Simulation summary

An isolated sheet of Cl2 Se2 Th1 [No. 12] (N = 3 layers) was studied in HSE12, where its calculated band-gap energy equals 2.49 eV.
Within r2SCAN+rVV10+SOC, Mo1 Ta5 [No. 65] is found to have a calculated band-gap energy of 0.00 eV.
Within rev-vdW-DF2, double perovskite Sr2YSbO6 is found to have a calculated band-gap energy of 4.05 eV.
P1 Ru1 Se1(010) [No. 14] (5.9 Å thick layer) was studied in r2SCAN+D3(BJ)-ATM, where its calculated band-gap energy equals 0.36 eV.
Within HSE06, Mo2 V1(001) [No. 12] (4.4 Å thick layer) is found to have a calculated band-gap energy of 0.00 eV.
Within HSE12s, Mg1 Se3 Y2(001) [No. 139] (8.6 Å thick layer) is found to have a calculated band-gap energy of 0.00 eV.
Ni7 Ti6(10-11) [No. 166] (12.1 Å thick layer) was studied in HSE06, where its calculated band-gap energy equals 0.00 eV.
In the lab, bulk NaOsO3 (Pnma) shows a band gap of 0.1 eV (extrapolated to 0 K, by optical conductivity). The (100) surface of NaOsO3 [Pnma] (5.4 Å film) was studied in vdW-DF-cx, where its calculated band-gap energy equals 0.00 eV.
A film, in (100) orientation, of Sc2 Te1 (approximately 8 Å thick, with Hf on the outermost Sc sites) was studied in HSE06, where its calculated band-gap energy equals 0.00 eV.
B1 F6 K2(010) [No. 8] (7.8 Å thick layer) was studied in PBEsol, where its calculated band-gap energy equals 0.00 eV.
Experimentally, BaTiO3 (perovskite) has a band gap of 3.2 eV (approximate, undoped). The (001) surface of BaTiO3 [P21/m] (12.6 Å film) was studied in HSE06, where its calculated band-gap energy equals 5.18 eV.
Within HISS, Rh2 Sc7 Se2(010) [No. 44] (21.0 Å thick layer) is found to have a calculated band-gap energy of 0.00 eV.
Within PBEsol, Ag2 In1 O4 Sc1(10-10) [No. 164] (5.6 Å thick layer) is found to have a calculated band-gap energy of 0.95 eV.
NiAs-type ScTe(11-20) (10.1 Å thick layer) was studied in HSE06, where its calculated band-gap energy equals 0.00 eV.
Within HSE06, the (001) surface of Ba2AuO4 [I4/mmm] (19.3 Å film) is found to have a calculated band-gap energy of 0.00 eV.
Within SCAN+rVV10, C4 Hf1 Si2 Zr1 [No. 156] is found to have a calculated band-gap energy of 1.07 eV.
Nb9 Zr2 [No. 12] was studied in optB88-vdW, where its calculated band-gap energy equals 0.00 eV.
Within HSE06, Fe1 Ga1 Zr4(110) [No. 124] (4.6 Å thick layer) is found to have a calculated band-gap energy of 0.00 eV.
The (11-20) surface of CaPtP [P-6m2] (16.1 Å film) was studied in v2-sregTM, where its calculated band-gap energy equals 0.00 eV.
Co1 Pt3(11-20) [No. 166] (5.4 Å thick layer) was studied in PBEsol+DMFT, where its calculated band-gap energy equals 0.00 eV.
Within HSE06, Cl6 Cs2 In1 K1(110) [No. 225] (15.4 Å thick layer) is found to have a calculated band-gap energy of 4.85 eV.
O5 Sc2 Zn2(10-10) [No. 164] (11.0 Å thick layer) was studied in HISS, where its calculated band-gap energy equals 4.44 eV.
Au1 Ba2 Ge1 Ir1(110) [No. 129] (4.3 Å thick layer) was studied in HSE12s, where its calculated band-gap energy equals 0.00 eV.
Ag1 Ga3 La2 Pd2 Pt2 [No. 24] was studied in HSE06, where its calculated band-gap energy equals 0.00 eV.